Simulation summary

compound, symmetry, case, functional, remark, calculated band gap [eV], experiment
tetragonal Pb2RuTaO6, "P4/mmm, tetragonal", -, DFT (PBEsol), -, 0.00, -
monoclinic SeS2 (selenium disulfide), "C2, monoclinic", "C2 configuration, 67% heteroatomic pairs", HSEsol, -, 2.11, -
tetragonal ScInN2, "P4/mmm, tetragonal", "uniaxially strained by +1% along [001], zero transverse strain", GW (G0W0 from PBE), -, 1.30, -
monoclinic GaAl3P2As2, "Pm, monoclinic", "biaxial ε∥ = +2%, (001) plane", GW (G0W0 from PBE), -, 2.02, -
monoclinic Pb2Bi2Te5, "Cm, monoclinic", -, DFT (PBE), doubtful: the gap is so narrow that the bands may be crossed or inverted, 0.10, -
orthorhombic BaPbZr2O6, "Pmm2, orthorhombic", "biaxial ε∥ = +3%, (001) plane", HSE06@PBE, -, 4.54, -
trigonal Ge2NbSbTe5, "P3m1, trigonal", -, HSEsol, -, 0.00, -
monoclinic In2GaAlO6, "Cm, monoclinic", "biaxial ε∥ = +4.5%, (001) plane", PBE+D3(BJ), -, 1.39, -
GaN, P63/mmc, -, hybrid DFT (HSE06), -, 2.59, GaN (P63mc): band gap = 3.34 eV
zinc-blende AlP, F-43m, -, PBE+SOC, -, 1.57, "band gap = 2.45 eV (300 K, indirect absorption edge)"
trigonal CdZn5S6, "P3m1, trigonal", under an applied pressure of 0.5 GPa, HSE06@PBE, -, 2.66, -
rhombohedral Ga2Al2BP5, "R3m, rhombohedral", -, DFT (PBE), -, 0.77, -
trigonal Al3NP2, "P3m1, trigonal", -, PBE0, -, 1.63, -
MgCdZn2O4, P3m1, -2.25% biaxial strain in the (0001) plane, HSE06@PBE, -, 1.87, -
rhombohedral MgI2 (magnesium iodide), "R-3m, rhombohedral", "-2.4% biaxial strain parallel to (0001), zero out-of-plane strain", PBE+D4, -, 3.12, -
tetragonal BTO, "P4mm, tetragonal", "biaxial ε∥ = +1.6%, (110) plane", PBEsol0, -, 3.90, "unstrained BaTiO3 (tetragonal, P4mm): band gap = 3.2 eV"
rhombohedral CuInI4, "R-3m, rhombohedral", -, DFT (r2SCAN), -, 0.00, -
rhombohedral Ta4Nb3C7, "R3m, rhombohedral", "biaxial ε∥ = +1%, (0001) plane", DFT (PBEsol), -, 0.00, -
tetragonal PbAl2HfO6, "I-42m, tetragonal", under an applied pressure of 10 GPa, hybrid DFT (HSE06), -, 3.41, -
monoclinic Ga8Te3Se3S2, "Pm, monoclinic", -, PBE+D3(BJ), -, 0.53, -
hexagonal Li4Sr, "P6_3/mmc, hexagonal", "uniaxially strained by +2.4% along [0001], zero transverse strain", DFT (PBE), -, 0.00, -
monoclinic Zn2NbAsO7, "C2/m, monoclinic", -, hybrid DFT (HSE06), -, 4.83, -
HfTi3O8, C222, -, hybrid DFT (HSE06), -, 3.73, -
Pb3Si, R3m, -, DFT (PBEsol), -, 0.00, -